Calculated properties

| Crystal | Space group | Case | Method | Remark | Result | expt. |
|---|---|---|---|---|---|---|
| ScAlN2 | R-3m | - | vdW-DF-cx | - | volume 9.9 A^3/atom | - |
| Ge3Si3N8 | Pm | -3% uniaxial strain along [001] | PBE | - | electron effective mass m* 0.38 mₑ | - |
| cubic BaTiO3 | Pm-3m | - | PBE | - | volume 13.1 A^3/atom | volume 13.14 Å³/atom (298 K, diffraction) |
| Sr$_2$AlNbO$_6$ | P4/mmm, tetragonal | - | MACE-MPA-0 (machine-learned potential) | without LO-TO splitting | highest phonon wavenumber at q = 0 (without LO–TO splitting) 695 cm⁻¹ | - |
| Ge$_2$Sb$_2$Se$_2$Te$_3$ | Cm, monoclinic | +0.75% biaxial strain in the (100) plane | PBEsol | - | strain-induced change in total energy 0.949 meV atom⁻¹; direction-averaged in-plane stress σ$_{ip}$ (positive for tension) 0.814 GPa | - |
| Cs$_3$BrI$_2$ | P4/mmm, tetragonal | +0.5% biaxial strain in the (001) plane | LAK | - | electron effective mass m* 0.50 mₑ | - |
| ZrS2 | - | sheet, +1.5% uniaxial strain along a shortest lattice vector | PBE | without LO-TO splitting | highest phonon wavenumber at q = 0 (without LO–TO splitting) 329 cm⁻¹ | - |
| CuZn$_2$ScSe$_4$ | I$\bar{4}$2m, tetragonal | on the lattice of CuZn2AlSe4 | PBE | without LO-TO splitting | highest phonon wavenumber at q = 0 (without LO–TO splitting) 288 cm⁻¹ | - |
| InAl$_2$P$_3$ | P3m1, trigonal | at 8 GPa | PBE | - | lattice parameter a 3.876 angstrom; lattice parameter c 9.526 angstrom; D$_{calc}$ 3.506 g/cm³; average distance from each atom to its closest neighbor 2.340 angstrom; shortest Al–neighbor distance in the first coordination shell 2.300 angstrom; maximum distance from Al to its first-shell neighbors 2.349 angstrom | - |
| ZnSc$_2$SiO$_6$ | I4/m, tetragonal | at 4 GPa | LDA | - | electron effective mass m* 1.29 mₑ | - |
| ZrSnO4 | C2 | +1.5% biaxial strain in the (001) plane | LDA | - | electron effective mass m* 0.73 mₑ | - |
| PtInSn | P$\bar{4}$m2, tetragonal | - | WC | doubtful: it includes the strain energy of another functional's geometry | E − E(Pmmn ordering) 0.015 meV atom⁻¹ | - |
| Ca$_2$Ge | Fm$\bar{3}$m, cubic | - | PBEsol | - | Voigt-Reuss-Hill Poisson ratio ν$_{VRH}$ 0.228; polycrystalline longitudinal sound velocity 5.003 km s⁻¹; aggregate shear-wave velocity V$_S$ 2.970 km s⁻¹; Debye temperature from elastic wave velocities 315.1 K | - |
| Pb$_3$CdS$_4$ | R$\bar{3}$m, rhombohedral | - | PBEsol | - | D$_{calc}$ 7.428 g/cm³; average distance from each atom to its closest neighbor 2.864 angstrom; lattice parameter a 4.087 angstrom; lattice parameter c 39.97 angstrom; average of the 6 shortest interatomic distances from the S site 2.891 angstrom | - |
| NaLiS2 | P3m1 | +0.75% biaxial strain in the (0001) plane | PBEsol | - | volume 19.2 A^3/atom | - |
| Fe$_7$Co | P$\bar{6}$m2, hexagonal | at 4 GPa | PBEsol | - | volume 9.7 A^3/atom | - |
| Ge3SiO8 | P2/m | +0.8% biaxial strain in the (010) plane | PBE+D3(BJ) | - | calculated electronic band gap 2.06 eV | - |
| TiSi$_3$O$_8$ | Immm, orthorhombic | - | PBEsol | - | calculated electronic band gap 1.71 eV | - |
| cubic perovskite SrFeO$_3$ | Pm$\bar{3}$m, cubic | - | SevenNet-0 (machine-learned potential) | - | volume 12.0 A^3/atom | - |
| ordered Mg$_{0.5}$Cd$_{0.5}$Se$_{0.25}$Te$_{0.75}$ | Amm2, orthorhombic | +2% uniaxial strain along [001] | PBE | - | volume 33.7 A^3/atom | - |
| Cu$_2$SO$_4$ | - | 2D sheet | PBE | - | conduction band minimum below the vacuum level 3.37 eV | - |
| Y$_2$Ge$_2$Te$_5$ | P$\bar{3}$m1, trigonal | - | r2SCAN+SOC | - | harmonic mean of the directional hole effective masses 0.417 mₑ | - |
| ZrPCl | P3m1, trigonal | -1.6% biaxial strain in the (0001) plane | LDA | - | strain-induced change in total energy 5.012 meV atom⁻¹; direction-averaged in-plane stress σ$_{ip}$ (positive for tension) -2.329 GPa | - |
| ZrSi$_2$N$_4$ | Cc, monoclinic | - | PBE | - | heat of formation -1.04 eV per atom | - |